Calculated properties

Compound  Symmetry  Case  experimental value  Method  Remark  Result
K2Pd3HfSe6  R-3m  start: r²SCAN  -  G0W0@r2SCAN  -  smallest direct quasiparticle gap from G0W0 on top of r2SCAN 1.39 eV; offset of the smallest direct gap above the band gap in G0W0 starting from r2SCAN 0.03 eV
MgHg2Se2S  Cmc21  -  -  HSE06 hybrid DFT  -  computed lowest direct bandgap 1.28 eV; computed band gap with SOC 1.21 eV
calcium fluorosilicate  P-31c  -  -  r2SCAN meta-GGA  -  mean atomic volume 12.9 Å3/atom
Ge3SiO8  P3221  (20-21) surface  -  r2SCAN meta-GGA  -  surface energy 1.18 J/m2
ErHfN2  Fd-3m  -  -  r2SCAN meta-GGA  -  bulk modulus B 234 GPa
CsCuTeS7  C2  -  -  r2SCAN+rVV10  with spin-orbit coupling  energy relative to competing phases 92 meV per atom
BiAlO3  R-3  -  -  a calculation of effective masses (r2SCAN on HSE06's structure, without spin-orbit coupling)  -  electron density-of-states effective mass 3.03 mₑ; DOS effective mass m_d* for holes 1.09 mₑ; ⟨m_h*⟩ 1.18 mₑ; minimum CB to CB+1 separation ΔE_min around the CBM 0.68 eV; electron effective mass in the lightest direction 0.96 mₑ; largest principal value of the conduction-band effective mass tensor 1.01 mₑ
Cd3Te2Cl2  Amm2  -  -  r2SCAN+rVV10  -  crystal density 4.85 g/cm^3; energy relative to competing phases 86 meV per atom; atomization energy per atom 2.46 eV/atom
lanthanum tantalate  P21  -  LaTaO4 (monoclinic P21/c): electronic permittivity 4.63 (ceramic, 300 K, infrared reflectivity fit)  r2SCAN meta-GGA  -  ε_∞ 4.71; wavenumber of the lowest optical phonon at the Γ point 50 cm-1; max. Gamma-point phonon frequency (incl. LO/TO splitting) 885 cm-1; average polar-mode frequency ⟨ω⟩ 109 cm-1
CuSc3O6  R-3  -  -  r2SCAN meta-GGA  -  ΔH_f -3.01 eV/atom
KThPt4  P6/mmm  -  -  r2SCAN meta-GGA  -  elongation of the crystal's equilibrium form 1; flatness of the Wulff polyhedron 2.1; proportion of the equilibrium particle surface occupied by the dominant facet type 32 %; weighted surface energy γ̄ (Wulff shape) 0.76 J/m2; formation energy at a particle size of 5 nm -0.561 eV/atom; Wulff shape sphericity Ψ 0.87
BaHfN2  P4/nmm  -  -  r2SCAN meta-GGA  -  magnetic moment per atom 0.00 μB/atom
KHf12B16Bi7  P3m1  -  -  r2SCAN+rVV10  -  mean atomic volume 16.2 Å3/atom
BiCuF8  P-1  (001) surface  -  HSE06, as a correction to r2SCAN+rVV10  -  IP (HSE06) 12.33 eV; electron affinity χ of the lowest-energy surface calculated with HSE06 8.79 eV
CeZr6Sn16TcO48  C2/m  -  -  r2SCAN meta-GGA  -  crystal density 6.49 g/cm^3; energy relative to competing phases 114 meV per atom; atomization energy per atom 5.53 eV/atom
CuAl5S8  P-4  no spin  -  r2SCAN+rVV10  -  computed lowest direct bandgap 1.78 eV
Y3GeC  Pnma  -  -  DFT (PBEsol)  -  mean atomic volume 21.6 Å3/atom
CsBa6Zr7O21  P2/m  neutral O vacancy, under oxygen-rich conditions  -  r2SCAN meta-GGA  -  E_f 0.00 eV
RbNaLiAlAs2  Pbcm  -  -  HSE06+D3  -  computed energy band gap 2.35 eV
Y3Bi2I2  R-3m  -  -  r2SCAN+D4  -  magnetic moment per atom 0.00 μB/atom
Hf3Nb6C8  P-31m  -  -  r2SCAN meta-GGA  -  mean atomic volume 12.3 Å3/atom
BaLa2O4  Pnma  -  -  G0W0@r2SCAN  -  computed G₀W₀ quasiparticle band gap 5.01 eV
AgInZrF8  C2/c  (11-1) surface  -  r2SCAN meta-GGA  perhaps lowered by a distortion  surface energy 0.40 J/m2
ScZr3Fe2Al6  R3m  (10-11) surface  -  r2SCAN meta-GGA  -  surface energy 1.76 J/m2